DFT results

| crystal | space group | functional | remark | cell volume per atom [Å³/atom] | lab value |
|---|---|---|---|---|---|
| NaCuCo2O4 | P-1 | DFT-PBEsol | doubtful: it relaxed to a cell whose proportions differ from the given one's by over 8% | 9 | - |
| monoclinic InGaO3 | - | MACE-MPA-0 (machine-learned potential) | - | 12 | InGaO3 (P63/mmc): volume = 11.42 Å³/atom (diffraction) |
| ZnCdSc4O8 | R3m | DFT-PBEsol | - | 13 | - |
| cubic AlP | - | DFT-PBE | - | 21 | - |
| fcc Ni | - | DFT-PBEsol | - | 10 | volume = 10.94 Å³/atom (293 K, diffraction) |
| ZrRuN2 | R-3m | DFT-PBEsol | - | 10 | - |
| CdHgSeTe | R3m | DFT-PBE | - | 33 | - |
| CdHg2S3 | P3m1 | Stillinger-Weber (force field) | - | 25 | - |
| Y3NiPd2Al3 | P-6 | MACE-MPA-0 (machine-learned potential) | - | 20 | - |
| IrCuAl3 | P3m1 | DFT-PBE | - | 16 | - |
| Co | Fm-3m | MEAM (force field) | - | 11 | volume = 11.13 Å³/atom (291 K, diffraction) |
| CsMgBr3 | P63/mmc | DFT-PBE | - | 35 | - |